First-principles data

| Compound | Symmetry | Case | Theory | Remark | Result | experimental value |
|---|---|---|---|---|---|---|
| TaNbAu | Ima2, no. 46 | - | r²SCAN | - | mass density 14.27 g/cm3; nearest-neighbor distance averaged over all atoms 2.674 Å; length of lattice vector a 5.176 Å; lattice parameter b 6.508 Å; lattice constant c 6.506 Å; average distance between Nb and its 5 nearest neighbours 2.788 Å | - |
| Hf2MnIr2PtAl2 | P-4m2 | - | PBEsol | - | density of states N(E) averaged over approximately E_F ± 0.4 eV 0.385 states/eV per atom | - |
| ZrTi2Te4 | C2/m, no. 12 | - | TASK | - | calculated VBM–CBM gap 0.00 eV | - |
| alpha-Ga2O3 | R-3c, no. 167 | Co_Ga center, substitution level 1/16 | HSE06 | - | calculated largest E_g near the Fermi energy 4.684 eV; calculated HOMO-LUMO gap 4.684 eV | undoped Ga2O3 (α, corundum, R-3c): band gap 5.1 eV |
| Cs2MgMnCl6 | I4/mmm, no. 139 | - | PBEsol | - | maximum atom-resolved spin moment 4.443 Bohr magnetons | - |
| Zr2Ni2GaSb | I-42d | - | HSE06 | - | electron effective mass 0.45 m_e | - |
| Cd5ZnSe6 (10-10) | P31m, no. 157 | film 12.8 angstroms in thickness | HSE06 | - | calculated minimum direct band gap 2.240 eV | - |
| La4Te3S (11-20) | R-3m, no. 166 | film 6.5 angstroms in thickness | HSE06 | doubtful: it includes the strain energy of another functional's geometry | specific surface energy 0.73 J m⁻² | - |
| Cs2KNiF6 (110) | Fm-3m, no. 225 | film 9.4 angstroms in thickness | PBEsol | doubtful: the cell isn't fully relaxed | maximum atom-resolved spin moment 0.988 Bohr magnetons | - |
| CoV2S4 | C2/m, no. 12 | - | PBEsol | - | length of lattice vector a 11.73 Å; lattice parameter b 3.178 Å; lattice constant c 5.698 Å; mass density 5.017 g/cm3; nearest-neighbor distance averaged over all atoms 2.269 Å; lattice angle β of the conventional cell 115.7 deg | - |
| SrAgP | P6_3/mmc, no. 194 | - | PBEsol | - | formation energy per atom -0.80 eV/atom | - |
| SrMg2InGe | I4mm | - | PBEsol | - | bulk modulus K 44 GPa | - |
| Sr2MnS2F2 | P-4m2 | neutral Sr-on-Mn antisite, 28-atom cell | PBEsol | - | average outward displacement of the defect's nearest neighbors 0.318 Å; largest host-atom relaxation distance 0.356 Å | - |
| MgHfZrAg | - | film with its surfaces parallel to the (110) planes, thickness ≈ 9 Å, Au substituted for the outermost Ag | HSE06 | - | density of states N(E) averaged over approximately E_F ± 0.2 eV 0.630 states/eV per atom | - |
| YMn2GeSi | - | (100) film, about 8 Å thick, with Cr for the outermost Mn | AM05 | - | net magnetic moment μ 0.90 μB/atom | - |
| Mo4S4Se3Te | Cm, no. 8 | neutral Te_Mo center (site 1 of 4), supercell of 24 atoms | HSE06+D3(BJ) | - | calculated largest E_g near the Fermi energy 0.635 eV; calculated HOMO-LUMO gap 0.100 eV | - |
| Sc6Se2Te3S | C2 | - | PET-OMAD-S (machine-learned potential) | - | G_VRH 40.75 GPa; aggregate Young's modulus Y (VRH) 103.3 GPa; ω_max(Γ) of the simulation cell 370.0 cm-1; formation energy referenced to the Immm phases of Sc3SeS2 and Sc3SeTe2 3.447 meV atom⁻¹; VRH Poisson's ratio 0.268; polycrystalline longitudinal sound velocity 4.880 km/s | - |
| CoAg3C6N6 | P-31m, no. 162 | neutral V_Ag center, 32-atom cell, μ_i = μ_i(pure element) | r²SCAN | - | E_f 2.25 eV | - |
| Y8IrZn2 | C2/m | - | PET-OMat-S (machine-learned potential) | - | bulk modulus K 51 GPa | - |
| VRh | P4/mmm | Hf substituting for V, 1 in 16 | AM05 | doubtful: it includes the strain energy of another functional's geometry | energy of substitution -0.66 eV | - |
| Mg3PtPd2Zn3 | P-62m, no. 189 | neutral O_i center, supercell of 27 atoms | vdW-DF-cx | - | density of states N(E) averaged over approximately E_F ± 0.4 eV 0.300 states/eV per atom | - |
| CuMoO4-III | P-1, no. 2 | As_Cu center, substitution level 1/4 | HSE06 | not the ground state; doubtful: it includes the strain energy of another functional's geometry | energy of substitution 0.72 eV | - |
| YCuBC | P4/nmm | (100) surface, 8.9 Å film | HISS | - | WF 3.63 eV | - |
| Nb2MnPd | P4/mmm | - | PET-OMat-S (machine-learned potential) | - | average volume per atom 15.7 A^3/atom | - |
| LaPt3Al2 (110) | Cmcm, no. 63 | film 19.0 angstroms in thickness | r2SCAN+SOC | - | calculated VBM–CBM gap 0.00 eV | - |
| ScMnGe (001) | I4/mmm, no. 139 | film 13.4 angstroms in thickness | PET-OMat-S (machine-learned potential) | - | specific surface energy 0.68 J m⁻² | - |
| Sr2Au3Zn4Sn | P-4m2, no. 115 | neutral V_Zn center (site 2 of 3), supercell of 30 atoms | HSE06 | - | density of states N(E) averaged over approximately E_F ± 0.4 eV 0.357 states/eV per atom | - |
| W2MoAl3N6 | P3m1, no. 156 | neutral V_Al center (site 2 of 3), supercell of 48 atoms | PBEsol | - | density of states N(E) averaged over approximately E_F ± 0.4 eV 0.404 states/eV per atom; spin polarization near the Fermi level -0.76 % | - |
| Cd3S2Te (11-20) | P3m1, no. 156 | film 10.7 angstroms in thickness | PBEsol | - | electron affinity χ 4.28 eV | - |
| CuGeO3 | C2/m, no. 12 | two-dimensional structure, 1L nanosheet | HSE06+D3 | not the ground state | calculated VBM–CBM gap 3.55 eV | bulk CuGeO3 (orthorhombic chain germanate, Pmma): band gap 3.5 eV (optical absorption) |
| HfGeN2O (010) | Cc, no. 9 | film 6.2 angstroms in thickness | r²SCAN | doubtful: the cells may differ in a second way, such as a distortion that only some of them made, so their differences needn't come from the stated change | E_vac − E_VBM 5.77 eV | - |
| Y3Ge2Si2 | C2/m | - | PET-OMat-S (machine-learned potential) | without LO-TO splitting | highest-frequency Γ mode without LO–TO splitting 373 cm-1 | - |